Al₃NP₂ (Imm2); r2SCAN+D3(BJ); calculated direct band gap: 0.686 eV
Hf₂Na₂O₅ (C2/m); BEEF-vdW; calculated direct band gap: 3.679 eV
nitrogen (C2/c), 2 GPa; HISS; calculated direct band gap: 10.46 eV [measured: N2 (Pa-3): optical gap = 8.5 eV (film, 6 K, VUV absorption)]
ZnAl2SnN4 (I-4); HSE06; calculated direct band gap: 3.028 eV
AlGaHgS₃Se (P1), ε_biax = -1% in the (010) plane; HISS; calculated direct band gap: 3.001 eV
LiCsGeF₆ (P312); AK13; calculated direct band gap: 8.514 eV
Cs2YScS4 (P-3m1); GW (G0W0@r2SCAN); calculated direct band gap: 4.337 eV
Ag₂SrGeS₄ (I222), in the BaAg₂GeS₄ lattice; HSE06; calculated direct band gap: 1.796 eV
Ga₃CuAs₂Se₂ (P4̄m2), 4.5 GPa; SCAN0; calculated direct band gap: 2.167 eV
SnZnCs₂Cl₆ (Fm3̄m); r2SCAN; calculated direct band gap: 2.951 eV
silicon ditelluride (I4̄2d), uniaxial [001] strain of -1.6%; r2SCANh; calculated direct band gap: 2.282 eV
vacancy-ordered double perovskite rubidium hexabromostannate; PBE0@PBE; calculated direct band gap: 3.051 eV
BiLaCa₂O₆ (R3̄); HSE06; calculated direct band gap: 4.366 eV
Ruddlesden–Popper Sr3Ti2O7 (I4/mmm), +0.8% biaxial strain in the (001) plane; r2SCAN+D3(BJ)-ATM; calculated direct band gap: 2.598 eV
GeZr2C3 (P3m1); HSE06; calculated direct band gap: 1.431 eV
InAl2P2Bi (Cm), on the lattice of InAl2P2Sb; HSE06; calculated direct band gap: 1.263 eV
Zn₃HgS₂Se₂ (Amm2); GW (G0W0@r2SCAN); calculated direct band gap: 1.591 eV
thallium aluminum molybdate (P3̄m1); MVS; calculated direct band gap: 4.127 eV
In2Al5As6Sb (R3m); HSE06; calculated direct band gap: 0.388 eV
SbAsP₆ (R3); HSEsol; calculated direct band gap: 1.394 eV
ZrLi₂Na₂O₄ (C2/m); PBEsol; calculated direct band gap: 3.499 eV
Sb₂S₂Se (R3̄m), 2 GPa; HSE06+D3; calculated direct band gap: 0.742 eV [measured: Sb2S2Se (alloy, Pnma): band gap = 1.42 eV (film, optical transmission)]
SOI₂ (P2₁/m); PBEsol+D3(BJ); calculated direct band gap: 1.074 eV
AlGa₂InSb₄ (I4̄); DSH; calculated direct band gap: 1.024 eV